Calculated properties

Rb₂Zn₂OSeS (#8) by GAM => average volume per atom 24.8 Å³ per atom
InZn2Sn (Fm-3m) by DFT (r2SCAN) => ρ 7.171 g/cm^3, average nearest-neighbor distance 3.015 angstrom, lattice parameter a 6.962 angstrom, average distance from the Zn site to its 8 nearest neighbors 3.015 angstrom
BaZrS₃ (#12) by PET-OMAD-S (machine-learned potential) => bulk modulus K 41 GPa
CdSn3S4 (P4/mmm), on the lattice of CdSn3Se4 by DFT (LDA) => lowest optical-branch frequency at the BZ center (negative for an imaginary mode) -106.6 1/cm
MgHgZnSe₃ (#156), -1% biaxial strain in the (11-20) plane by AM05 => average volume per atom 25.8 Å³ per atom
rhombohedral beta-CuCNS, -1% uniaxial strain along [11-20] by DFT (r2SCAN) => energy relative to the unstrained structure 0.199 meV atom⁻¹, uniaxial stress σ (positive in tension) -0.378 GPa
Sc₅Ga₃N₈ (#99), on the lattice of Sc5Al3N8 by hybrid DFT (HSE06) => average nearest-neighbor distance 2.093 angstrom, average distance from the Ga site to its 6 nearest neighbors 2.153 angstrom
TiMo₂Pt (#40) by LAK => electronic density of states near the Fermi level (within about 0.2 eV) 0.869 states/eV per atom
L12 Pt₃Ag by rev-vdW-DF2 => average volume per atom 15.8 Å³ per atom [observed: volume 14.83 Å³/atom (diffraction)]
Hf₂ZrRuN₄ (#99) by PET-OMat-S (machine-learned potential) (remark: without LO-TO splitting) => highest Γ-point phonon frequency 748 1/cm
LaAgZn₂ (#166) by DFT-PBEsol => elastic Debye temperature θD 200.6 K
NdInOSe₂ (#129), at 4.5 GPa by PET-OMat-S (machine-learned potential) => average volume per atom 21.5 Å³ per atom